Simulation summary

NpBaLiF8 in #82 | r2SCAN | mean atomic volume: 15.7 Å3/atom
NaAlSe2 in C2/c | r2SCAN | mean atomic volume: 25.0 Å3/atom [observed: volume 24.88 Å³/atom (diffraction)]